According to MS1, MoTi2S4Se2 in P-3m1 (remark: doubtful) has a density of states within about 0.2 eV of the Fermi level of 0.315 states/eV per atom. At the DFT-r2SCAN level, ZrTiAs2Se2 in Imm2 shows a lattice constant a of 3.593 Å, a lattice constant b of 5.160 Å, a lattice constant c of 12.56 Å, a density of 6.372 g/cm³ and a mean distance to the nearest neighbour of 2.613 Å. At the DFT-r2SCAN level, TiAs4 in Cmmm (remark: doubtful: it includes the strain energy of another functional's geometry) shows a formation energy of -0.24 eV/atom. According to DFT-PBEsol, HfCoPdIn in F-43m (remark: doubtful) has a net magnetic moment of 0.17 μB/atom. At the v2-sregTM level, SrSnZr2O6 in R3 shows a computed band gap of 3.00 eV. At the PBEsol+SOC level, Zr2Ta2FeCo in P42_12 shows a density of states within about 0.4 eV of the Fermi level of 1.168 states/eV per atom. At the SCAN+rVV10 level, Nb2MoReSe8 in P3m1 (-2% biaxial strain in the (0001) plane) shows a density of states within about 0.4 eV of the Fermi level of 0.520 states/eV per atom, an energy relative to the unstrained cell of 12.23 meV/atom and a mean in-plane stress, positive in tension of -4.351 GPa. At the TASK level, MnCo2Al in Fm-3m (+1.5% biaxial strain in the (001) plane) shows a density of states within about 0.2 eV of the Fermi level of 0.692 states/eV per atom, a mean Fermi velocity of 3.208 10⁵ m/s, a spin polarisation near the Fermi level of -39.10 % and a largest spin moment on one atom of 3.338 μB. According to DFT-r2SCAN, Ni3Cu3Ga2 in Pmmm (-3% (010) biaxial strain) has a lattice constant a of 3.506 Å, a lattice constant b of 3.804 Å, a lattice constant c of 6.712 Å, a density of 9.390 g/cm³, a mean distance to the nearest neighbour of 2.419 Å and a shortest distance from Cu to its first shell of neighbours of 2.421 Å. At the SevenNet-0 (machine-learned potential) level, La2Ir3PdSi4 in P-4m2 shows an elastic constant C44 of 32.62 GPa, a Poisson's ratio (Hill average) of 0.409, a longitudinal speed of sound in a polycrystal of 4.320 km/s, a transverse speed of sound in a polycrystal of 1.693 km/s and an elastic Debye temperature of 217.6 K. At the DFT-PBEsol level, FePt2Rh in I-4m2 shows a net magnetic moment of 0.87 μB/atom. At the PET-OMat-S (machine-learned potential) level, Rh4Pt3 in Imm2 shows a formation energy of -0.02 eV/atom. At the DFT-r2SCAN level, K3AsS4 in I-42m (remark: doubtful) shows a mean electron effective mass of 0.80 m_e. According to DFT-r2SCAN, AgCd2SbSe4 in Cm (remark: doubtful) has a hole mass (harmonic mean over directions) of 1.924 m_e. According to DFT-PBEsol, Cu2GaInO4 in P-3m1 (remark: doubtful) has a mean electronic relative permittivity of 5.723 and a long-wavelength refractive index (mean over directions) of 2.392. At the DFT-PBEsol level, FeAu9Cu2 in P4/mmm (same cell size and shape as FePt9Cu2) shows a net magnetic moment of 0.25 μB/atom. At the DFT-HSE06 level, SnPtS4 in C2/m (same cell size and shape as SnPtSe4) shows a computed band gap of 1.95 eV. According to DFT-PBEsol, MoWRh2Co4 in Amm2 has a volume of 12.1 Å³/atom. At the DFT-PBEsol level, Ag4Cd2SnGeS8 in Pm (at 1.5 GPa) shows a volume of 22.5 Å³/atom. When IrGe (Pnma) is measured, the formation enthalpy is -66.2 kJ/mol (by direct synthesis calorimetry). At the DFT-PBEsol level, IrGe in Pnma shows a formation energy of -0.34 eV/atom. According to rVV10, C56H62Sn2 in P-1 has a formation energy of -0.08 eV/atom. According to r2SCAN+rVV10, Mn6PtAl in Pm-3 (remark: doubtful: it includes the strain energy of another functional's geometry) has a formation energy of -0.10 eV/atom. According to DFT-r2SCAN, KVSe2O8 in C2/m has a net magnetic moment of 0.17 μB/atom. According to DFT-PBEsol, Rh6CoNiAl8 in I4/mmm (-1.5% (001) biaxial strain) has a density of states within about 0.4 eV of the Fermi level of 0.369 states/eV per atom, an energy relative to the unstrained cell of 6.065 meV/atom and a mean in-plane stress, positive in tension of -4.423 GPa.